{"formula": "Al3InN2P2", "sg": "#8", "xc": "optB88-vdW", "average DOS within approximately ±0.2 eV of the Fermi level [states/eV per atom]": 0.049}
{"formula": "B19 PdTi", "xc": "r2SCAN", "a [Å]": 4.561, "b lattice parameter [Å]": 2.778, "length of lattice vector c [Å]": 4.875, "calculated density [g cm⁻³]": 8.297, "mean nearest-neighbor separation [Å]": 2.722, "shortest Ti–X distance (X in the first shell) [Å]": 2.722, "measured": "a = 4.55 Å (powder, X-ray diffraction, on the paper's own axes)"}
{"formula": "Na2K2STe", "sg": "#99", "xc": "r2SCAN", "ΔHf [eV per atom]": -1.23}
{"formula": "Sn4GaZnCo6", "sg": "#191", "xc": "HSE06", "average DOS within approximately ±0.4 eV of the Fermi level [states/eV per atom]": 0.276, "electron spin polarization in an energy window around EF [%]": -12.23, "largest local magnetic moment (spin contribution) [Bohr magnetons]": 1.717}
{"formula": "ordered Sc0.5Al0.5N", "sg": "#123", "xc": "PBEsol", "remark": "without LO-TO splitting", "highest Γ-point phonon frequency [1/cm]": 630}
{"formula": "AgPtIn2", "sg": "#123", "xc": "LDA+SOC", "remark": "doubtful", "mean Fermi speed [10⁵ m/s]": 7.884}
{"formula": "beta-NaFeO2-type MgSiN2", "xc": "r2SCAN", "longest center-to-vertex distance in the Si coordination polyhedron [Å]": 1.758}
{"formula": "PdBaGe3", "sg": "#42", "xc": "vdW-DF2", "average DOS within approximately ±0.4 eV of the Fermi level [states/eV per atom]": 0.427}
{"formula": "HgMgLi2F6", "sg": "#146", "xc": "GLLB-SC", "calculated E_gap [eV]": 5.82}
{"formula": "Ag3Pt2", "sg": "#166", "xc": "PET-OMat-S (machine-learned potential)", "bulk elastic modulus [GPa]": 142}
{"formula": "Al2SbBi", "sg": "P-4m2", "xc": "PET-OMAD-S (machine-learned potential)", "remark": "without LO-TO splitting", "highest Γ-point phonon frequency [1/cm]": 319}
{"formula": "Ag2ZnSiSe2S2", "sg": "C2", "xc": "rev-vdW-DF2", "calculated smallest direct gap [eV]": 1.164}
{"formula": "In4NPAs2", "sg": "I-4", "xc": "SG4", "calculated E_gap [eV]": 0.00}
{"formula": "SnHgAg2STe3", "sg": "#8", "case": "under an applied pressure of 2 GPa", "xc": "r2SCAN", "softest optical mode frequency at q = 0 (negative if unstable) [1/cm]": 17.29}
{"formula": "InGa3Sb4", "sg": "Pmm2", "xc": "SevenNet-0 (machine-learned potential)", "bulk elastic modulus [GPa]": 39}
{"formula": "AuCs2Br", "sg": "#225", "xc": "vdW-DF3-opt2", "directionally averaged hole effective mass (harmonic mean) [m₀]": 1.442, "modulus of rigidity (Hill average) [GPa]": 10.01, "aggregate Young's modulus Y (VRH) [GPa]": 24.72, "elastic constant C11 [GPa]": 28.40, "elastic constant C12 [GPa]": 9.11}
{"formula": "TiYBr6", "sg": "#146", "xc": "rVV10", "remark": "doubtful: the cell and its end members may not have kept one structure", "ΔE_mix vs. R-3 YBr3 and R-3 TiBr3 [meV per atom]": 23.84}
{"formula": "Ca4Sr2P3At3", "sg": "#12", "xc": "PBEsol", "static dielectric constant κ": 12.9}
{"formula": "InSc4N2S", "sg": "#187", "case": "using the Sc4InC2S cell parameters", "xc": "HSE06", "calculated E_gap [eV]": 0.00}
{"formula": "AlAgGeS4", "sg": "#82", "xc": "r2SCAN", "calculated smallest direct gap [eV]": 2.769}
{"formula": "In2AgNiPd", "sg": "#156", "case": "under an applied pressure of 12 GPa", "xc": "LAK", "average volume per atom [Å³/atom]": 17.7}
{"formula": "RbPN2", "sg": "#227", "xc": "MACE-MPA-0 (machine-learned potential)", "average volume per atom [Å³/atom]": 13.6}
{"formula": "RbSnP", "sg": "P3m1", "xc": "PET-OMat-S (machine-learned potential)", "remark": "without LO-TO splitting", "highest Γ-point phonon frequency [1/cm]": 289}
{"formula": "ZrSr6O8", "sg": "#225", "case": "under an applied pressure of 4 GPa", "xc": "SCAN+rVV10", "average volume per atom [Å³/atom]": 16.6}
{"formula": "In5PAs4", "sg": "I-4m2", "xc": "SevenNet-l3i5+D3(BJ) (machine-learned potential)", "average volume per atom [Å³/atom]": 28.0}
{"formula": "YRb2KI6", "sg": "#148", "xc": "TPSSh", "average volume per atom [Å³/atom]": 51.6}
{"formula": "HgCdCs2Sb2", "sg": "#187", "case": "using the Rb2CdHgSb2 cell parameters", "xc": "SCAN", "average DOS within approximately ±0.2 eV of the Fermi level [states/eV per atom]": 0.037}
{"formula": "ZnCdNa2F6", "sg": "#225", "xc": "r2SCAN", "electron effective mass [m₀]": 0.49}
{"formula": "In2LiNaTe4", "sg": "#82", "case": "[001], [100] shear strain component = +4.5%", "xc": "PBEsol", "static dielectric constant κ": 9.7}
{"formula": "RbCa2TaO5", "sg": "Immm", "xc": "HSE06", "average volume per atom [Å³/atom]": 14.6}
{"formula": "YLi2SbTe3Se", "sg": "#6", "xc": "r2SCAN", "ΔHf [eV per atom]": -1.11}
{"formula": "ZnBeS2", "sg": "#156", "case": "-3% [1-100] uniaxial strain, lateral dimensions fixed", "xc": "PBEsol", "calculated E_gap [eV]": 2.64}